{"formula": "MgHgZnS3", "sg": "Cm", "xc": "DFT (r2SCAN)", "remark": "doubtful", "κ_l,avg (300 K) [W/(m·K)]": 2.856, "isotopically pure lattice thermal conductivity κ_pure at 300 K, averaged over x, y and z [W/(m·K)]": 2.902}
{"formula": "Be₂SSe", "sg": "P4̄m2", "case": "+2% (100) biaxial strain", "xc": "PET-OMAD-S+D3(BJ) (machine-learned potential)", "κ_l,avg (300 K) [W/(m·K)]": 84.52, "κ_lat ⊥ c at 300 K [W/(m·K)]": 94.85, "κ_L along the c axis at 300 K [W/(m·K)]": 63.86, "isotopically pure lattice thermal conductivity κ_pure at 300 K, averaged over x, y and z [W/(m·K)]": 114.9}
{"formula": "zincblende MgSe", "xc": "DFT (r2SCAN)", "κ_l,avg (300 K) [W/(m·K)]": 27.49, "isotopically pure lattice thermal conductivity κ_pure at 300 K, averaged over x, y and z [W/(m·K)]": 30.52}
{"formula": "TlAsTe₂", "sg": "R3m", "xc": "DFT (PBEsol)", "remark": "doubtful", "κ_l,avg (300 K) [W/(m·K)]": 0.906, "κ_lat ⊥ c at 300 K [W/(m·K)]": 1.004, "κ_L along the c axis at 300 K [W/(m·K)]": 0.709, "isotopically pure lattice thermal conductivity κ_pure at 300 K, averaged over x, y and z [W/(m·K)]": 0.907}
{"formula": "InGaB2N4", "sg": "I-42m", "case": "at 3 GPa", "xc": "PET-OMAD-S (machine-learned potential)", "κ_l,avg (300 K) [W/(m·K)]": 40.57, "κ_lat ⊥ c at 300 K [W/(m·K)]": 40.42, "κ_L along the c axis at 300 K [W/(m·K)]": 40.87, "isotopically pure lattice thermal conductivity κ_pure at 300 K, averaged over x, y and z [W/(m·K)]": 41.37}
{"formula": "ZrMgN₂", "sg": "R3̄m", "case": "-3% (0001) biaxial strain", "xc": "PET-OMat-S (machine-learned potential)", "κ_l,avg (300 K) [W/(m·K)]": 21.75, "κ_lat ⊥ c at 300 K [W/(m·K)]": 25.59, "κ_L along the c axis at 300 K [W/(m·K)]": 14.07, "isotopically pure lattice thermal conductivity κ_pure at 300 K, averaged over x, y and z [W/(m·K)]": 22.80}
{"formula": "marcasite FeS₂", "case": "+1.5% (001) biaxial strain", "xc": "PET-OMat-S (machine-learned potential)", "κ_l,avg (300 K) [W/(m·K)]": 46.93, "isotopically pure lattice thermal conductivity κ_pure at 300 K, averaged over x, y and z [W/(m·K)]": 50.45, "expt.": "unstrained FeS2 (pyrite, Pa-3): thermal conductivity 38.9 W/(m K) (single crystal, 295 K)"}
{"formula": "Al₂Ga₃In₃P₈", "sg": "R3m", "xc": "PET-OMAD-S (machine-learned potential)", "κ_l,avg (300 K) [W/(m·K)]": 21.97, "κ_lat ⊥ c at 300 K [W/(m·K)]": 26.34, "κ_L along the c axis at 300 K [W/(m·K)]": 13.24, "isotopically pure lattice thermal conductivity κ_pure at 300 K, averaged over x, y and z [W/(m·K)]": 22.27}
{"formula": "Al₃GaPAs₃", "sg": "Amm2", "case": "-1.5% (001) biaxial strain", "xc": "PET-OMat-S (machine-learned potential)", "κ_l,avg (300 K) [W/(m·K)]": 38.97, "isotopically pure lattice thermal conductivity κ_pure at 300 K, averaged over x, y and z [W/(m·K)]": 39.52}
{"formula": "VNbY₂O₈", "sg": "I4̄m2", "xc": "DFT (PBEsol)", "κ_l,avg (300 K) [W/(m·K)]": 3.967, "κ_lat ⊥ c at 300 K [W/(m·K)]": 3.597, "κ_L along the c axis at 300 K [W/(m·K)]": 4.708, "isotopically pure lattice thermal conductivity κ_pure at 300 K, averaged over x, y and z [W/(m·K)]": 3.969}
{"formula": "Al₃PSb₂", "sg": "I4̄m2", "case": "P = 3 GPa", "xc": "PET-OMat-S (machine-learned potential)", "κ_l,avg (300 K) [W/(m·K)]": 21.76, "κ_lat ⊥ c at 300 K [W/(m·K)]": 24.31, "isotopically pure lattice thermal conductivity κ_pure at 300 K, averaged over x, y and z [W/(m·K)]": 22.02}
{"formula": "GaAgSe₂", "sg": "P4̄m2", "xc": "PET-MAD-S 1.6 (machine-learned potential)", "κ_l,avg (300 K) [W/(m·K)]": 1.739, "κ_lat ⊥ c at 300 K [W/(m·K)]": 1.971, "κ_L along the c axis at 300 K [W/(m·K)]": 1.276, "isotopically pure lattice thermal conductivity κ_pure at 300 K, averaged over x, y and z [W/(m·K)]": 1.750, "expt.": "GaAgSe2 (I-42d): thermal conductivity 1.2 W/(m K) (295 K), thermal conductivity 1.1 W/(m K) (single crystal, in the basal plane), thermal conductivity 1 W/(m K) (single crystal, along c)"}
{"formula": "In₂MgSe₄", "sg": "I4̄2m", "xc": "PET-OMat-S (machine-learned potential)", "κ_l,avg (300 K) [W/(m·K)]": 5.091, "κ_lat ⊥ c at 300 K [W/(m·K)]": 5.530, "κ_L along the c axis at 300 K [W/(m·K)]": 4.211, "isotopically pure lattice thermal conductivity κ_pure at 300 K, averaged over x, y and z [W/(m·K)]": 5.174}
{"formula": "In2S3", "sg": "R-3c", "xc": "PET-OMAD-S (machine-learned potential)", "κ_l,avg (300 K) [W/(m·K)]": 3.529, "κ_lat ⊥ c at 300 K [W/(m·K)]": 3.158, "κ_L along the c axis at 300 K [W/(m·K)]": 4.270, "isotopically pure lattice thermal conductivity κ_pure at 300 K, averaged over x, y and z [W/(m·K)]": 3.534}
{"formula": "SiP", "sg": "P-3m1", "case": "-0.5% biaxial strain in the (0001) plane", "xc": "PET-OMat-S+D3(BJ) (machine-learned potential)", "κ_l,avg (300 K) [W/(m·K)]": 63.38, "κ_lat ⊥ c at 300 K [W/(m·K)]": 91.90, "κ_L along the c axis at 300 K [W/(m·K)]": 6.343, "isotopically pure lattice thermal conductivity κ_pure at 300 K, averaged over x, y and z [W/(m·K)]": 65.08}
{"formula": "AlScN₂", "sg": "R3m", "case": "+2% [0001] uniaxial strain", "xc": "PET-MAD-S 1.6 (machine-learned potential)", "κ_l,avg (300 K) [W/(m·K)]": 76.37, "κ_lat ⊥ c at 300 K [W/(m·K)]": 89.29, "κ_L along the c axis at 300 K [W/(m·K)]": 50.52, "isotopically pure lattice thermal conductivity κ_pure at 300 K, averaged over x, y and z [W/(m·K)]": 76.41}